Calculated properties

DFT (r2SCAN) gives Al₃AsS₃ (Cm) a calculated Eg (direct) of 1.86 eV.

hybrid DFT (HSE06) predicts that GeS (R-3m) has a calculated Eg (direct) of 0.81 eV and a calculated band gap including spin-orbit coupling of 0.48 eV. In experiments on GeS (Pnma), the smallest direct gap is 1.6 eV (single crystal, room-temperature absorption). In experiments on GeS (phase not stated), the band gap is 1.65 eV (direct).

hybrid DFT (HSE06) predicts that Al₂As₁₀Au₃GaLi₁₀Zn₄ (C2) has a calculated Eg (direct) of 0.95 eV and an E_hull (compound itself excluded from the hull) of 28 meV per atom.

hybrid DFT (HSE06) gives B₂C₂Mg₃O₁₂Si (R3̄) a calculated Eg (direct) of 7.25 eV.

HSEsol predicts that MgTe₂ (magnesium ditelluride) (Pbca) has a calculated Eg (direct) of 1.63 eV, a calculated band gap including spin-orbit coupling of 1.61 eV, a ρ of 5.34 g cm⁻³ and an E_hull (compound itself excluded from the hull) of 25 meV per atom.

hybrid DFT (HSE06) predicts that Be3GeAs2Te2 (P-4m2) has a calculated Eg (direct) of 1.32 eV.

hybrid DFT (HSE06) predicts that O₃SnTi (R3m) has a calculated Eg (direct) of 2.82 eV and a calculated band gap including spin-orbit coupling of 2.65 eV. Measurements on O3SnTi (R-3) find a band gap of 1.82 eV (powder, diffuse reflectance).

r2SCANh gives Bi₂Ti₂O₇ (bismuth pyrotitanate) (P2₁) a calculated Eg (direct) of 3.73 eV, a calculated band gap including spin-orbit coupling of 3.58 eV, a ρ of 7.42 g cm⁻³ and an E_hull (compound itself excluded from the hull) of 20 meV per atom. In experiments on Bi2Ti2O7 (Fd-3m), the band gap is 3.0 eV. In experiments on Bi2Ti2O7 (pyrochlore, Fd-3m), the band gap is 2.8 eV (approximate).

hybrid DFT (HSE06) gives alpha-quartz GeO2 (P3221) a calculated Eg (direct) of 5.58 eV, a calculated band gap including spin-orbit coupling of 5.48 eV, a ρ of 4.11 g cm⁻³ and an E_hull (compound itself excluded from the hull) of 11 meV per atom. Experimentally, it has a band gap of 6.6 eV (hexagonal, quartz type) and a density of 4.228 g/cm³ (α-quartz type, 298 K).

r2SCAN+U predicts that HfO₃V (Cmcm) has a calculated Eg (direct) of 1.89 eV.

r2SCANh predicts that S₃SbSc (Pnma) has a calculated Eg (direct) of 2.30 eV, a calculated band gap including spin-orbit coupling of 2.21 eV, a ρ of 3.68 g cm⁻³ and an E_hull (compound itself excluded from the hull) of -3 meV per atom.

hybrid DFT (HSE06) predicts that NdInO3 (P63cm) (remark: 4f levels left out) has a calculated Eg (direct) of 3.83 eV. In the lab, NdInO3 (orthorhombic perovskite, Pnma) shows a band gap of 4.13 eV (ceramic, diffuse reflectance spectroscopy).